Calculated properties

Q: What does r2SCAN+rVV10 give for a CrB-type GeY(100) slab (10.6 Å thin film)?
A: The WF is 3.88 eV.

Q: What does SevenNet-l3i5 (machine-learned potential) give for BaI6InSrTl in R3?
A: The θ_D from elastic constants is 65.10 K.

Task: estimate the r2SCAN+D4 result for an AgAu4Ga2La(11-20) slab in R-3m (11.1 Å thin film).
Answer: WF 4.05 eV

Q: What does DFT-PBEsol give for NbCo2Al3 in P4/mmm?
A: The D(E) averaged from about 0.2 eV below to about 0.2 eV above E_F is 0.553 states/eV per atom, the Voigt–Reuss–Hill shear modulus is 102.2 GPa, the Hill Young's modulus E_H is 257.2 GPa, the C11 is 300.7 GPa, the C12 is 111.0 GPa and the C13 is 130.3 GPa.

Q: What does PET-MAD-S 1.6+D3(BJ) (machine-learned potential) give for ordered Si0.25Ge0.75S2 in P1?
A: The E_f is -0.57 eV/atom.

Task: estimate the rev-vdW-DF2 result for CoGeMn in P31m.
Answer: D(E) averaged from about 0.4 eV below to about 0.4 eV above E_F 0.709 states/eV per atom, spin polarization around the Fermi energy -28.43 % and maximum local spin moment 3.071 μB
In experiments on CoGeMn (hexagonal Ni2In-type, P63/mmc), the ordered moment is 2.4 μB (for Mn, NMR).

Task: estimate the r2SCAN+D3(BJ) result for the S_Cl defect in ClINbSe2 in P-1 (on 1 of 6 sublattice sites).
Answer: lattice constant a 6.629 Å, unit-cell parameter b 6.771 Å, lattice parameter c 7.267 Å, average distance from the dopant site to its 2 nearest neighbors 2.466 Å and change in cell volume per atom -0.307 %

Task: estimate the OFR2 result for V4CoOs3 in Im-3m.
Answer: magnetic moment per atom 0.48 μB/atom

Task: estimate the DFT-r2SCAN result for Fe substituting for Ni (site 2 of 2) in PtNi2CuAl4 in Pmmm (1 in 8).
Answer: D(E) averaged from about 0.4 eV below to about 0.4 eV above E_F 0.322 states/eV per atom, spin polarization around the Fermi energy -0.52 %, total spin moment m_s of the cell 1.363 μB and maximum local spin moment 1.558 μB

Task: estimate the LDA (VWN) result for CoNi3Rh12 in P4/mmm.
Answer: D(E) averaged from about 0.4 eV below to about 0.4 eV above E_F 1.550 states/eV per atom, spin polarization around the Fermi energy -0.94 % and maximum local spin moment 1.777 μB

Task: estimate the DFT-r2SCAN result for the Se_Sb defect (next to 4 Ga) in ordered Ga0.75Al0.25P0.25Sb0.75 in Amm2 (on 1 of 12 sublattice sites).
Answer: lattice constant a 4.185 Å, unit-cell parameter b 8.549 Å, lattice parameter c 11.81 Å, average distance from the dopant site to its 4 nearest neighbors 2.566 Å and change in cell volume per atom -0.755 %

Task: estimate the DFT-PBEsol result for Mo3Ti in Cmmm.
Answer: E_f -0.07 eV/atom

Q: What does DFT-r2SCAN give for the Ga_B defect in B2FeTa2 in P4/mbm (on 1 of 12 sublattice sites)?
A: The lattice constant a is 5.958 Å, the lattice parameter c is 3.267 Å, the mean shortest interatomic distance from the doping site is 2.062 Å and the change in cell volume per atom is 3.095 %.

Task: estimate the r2SCAN+SOC result for a neutral Bi vacancy in Sc4GaC2Bi in P-6m2 (32-atom cell, from the pure elements).
Answer: defect formation energy 1.10 eV

Q: What does DFT-PBEsol give for ordered In0.125Ga0.875P0.25As0.75 in Cm?
A: The calculated maximum bandgap in the neighbourhood of the Fermi energy is 0.337 eV and the calculated gap between the highest occupied and lowest unoccupied levels is 0.337 eV.

Task: estimate the BEEF-vdW result for the Pd_Sn⁰ defect in GePd5Sn in P4/mmm (relative to the pure elements, supercell of 28 atoms) (remark: doubtful: it includes the strain energy of another functional's geometry).
Answer: defect formation energy 1.64 eV

Task: estimate the DFT-HSE06 result for a Mo3Nb4V2(10-10) slab in P-3m1 (15.5 Å thin film).
Answer: D(E) averaged from about 0.2 eV below to about 0.2 eV above E_F 0.808 states/eV per atom

Q: What does DFT-PBEsol give for the Va_In⁰ defect in ordered YIn0.5Al0.5N2 in Pm (relative to the pure elements, supercell of 32 atoms)?
A: The defect formation energy is 5.68 eV.

Q: What does r2SCAN+rVV10 give for GeTe2 in P-3m1?
A: The volume per atom is 27.2 Å³/atom.

Q: What does DFT-PBEsol give for an Ag3PTe4(100) slab in Pmn21 (8.6 Å thin film)?
A: The VBM depth below vacuum is 4.64 eV.

Task: estimate the DFT-HSE06 result for the (001) surface of RuIr in Pmma (4.7 Å film).
Answer: calculated E_gap 0.00 eV

Task: estimate the r2SCAN-L result for the Pd_i⁰ defect in HgPd5Se in P4/mmm (relative to the pure elements, supercell of 28 atoms) (remark: doubtful: it includes the strain energy of another functional's geometry).
Answer: defect formation energy 1.53 eV

Task: estimate the DFT-PBEsol result for AsNaO7PSc in P1.
Answer: effective mass of electrons 0.73 mₑ

Task: estimate the DFT-PBEsol result for a neutral Pd interstitial in PdAu12Ag3 in P4/mmm (32-atom cell).
Answer: D(E) averaged from about 0.4 eV below to about 0.4 eV above E_F 0.304 states/eV per atom